First-principles data

1. Bi<sub>2</sub>Br<sub>9</sub>Cs<sub>3</sub> (space group P-3m1, #164): r²SCAN volume 39.8 Å³/atom; vs measured: volume 38.79 Å³/atom (diffraction)
2. B<sub>3</sub>KO<sub>9</sub>Zn<sub>4</sub> (space group P2/c, #13): B3LYP calculated lowest direct bandgap 4.94 eV
3. O<sub>29</sub>W<sub>10</sub> (space group P2/m, #10): r²SCAN+U local spin moment on W 0.08 μ_B
4. CoP3 (space group Im-3): optB86b-vdW volume 14.3 Å³/atom; vs measured: volume 14.33 Å³/atom (diffraction)
5. β-CdTeO3 (space group Pnma): r²SCAN+D3 ΔE<sub>f</sub> -1.27 eV atom⁻¹; vs measured: CdTeO3 (amorphous): formation enthalpy -618 kJ/mol, or -1.28 eV/atom
6. gamma-TiAl (space group P4/mmm): BLYP orientation-averaged shear modulus G 61.1 GPa, Young's modulus of a randomly oriented polycrystal 153 GPa, Poisson's ratio (polycrystalline average) 0.254, elastic modulus C<sub>11</sub> 179 GPa, elastic modulus C<sub>12</sub> 60.3 GPa, elastic modulus C<sub>13</sub> 75.0 GPa; vs measured: TiAl (γ, P4/mmm): shear modulus 75.7 GPa (298 K), Young's modulus 175 GPa, Poisson's ratio 0.238
7. Sr2ZnSn2OS6 (space group P-421m): revPBE+D3 ΔE<sub>f</sub> -1.26 eV atom⁻¹
8. calcite-type CNiO<sub>3</sub>: MS2 lattice parameter along the a axis 4.592 Å, unit-cell edge length c 14.654 Å; vs measured: a = 4.598, c = 14.723 Å (calcite type, 299 K, X-ray diffraction)
9. hcp Ru (space group P6<sub>3</sub>/mmc, #194): OFR2 v<sub>L</sub> 7.05 km s⁻¹, shear sound velocity 4.09 km s⁻¹, T<sub>D</sub> 569 K; vs measured: longitudinal speed of sound 6.534 km/s (298 K), transverse speed of sound 3.74 km/s (hcp), Debye temperature 580 K (A3)
10. C<sub>2</sub>SiTi<sub>3</sub> MAX phase: r²SCAN+D4 volume 11.9 Å³/atom; vs measured: volume 11.96 Å³/atom (diffraction)
11. scheelite-type MoO<sub>4</sub>Sr (space group I4<sub>1</sub>/a, #88): r²SCAN+D3 volume 14.4 Å³/atom; vs measured: volume 14.59 Å³/atom (diffraction)
12. wolframite-type MnMoO4 (space group P2/c): HSE06+D3 (remark: D3 may have made this false) local spin moment on Mn 4.11 μ_B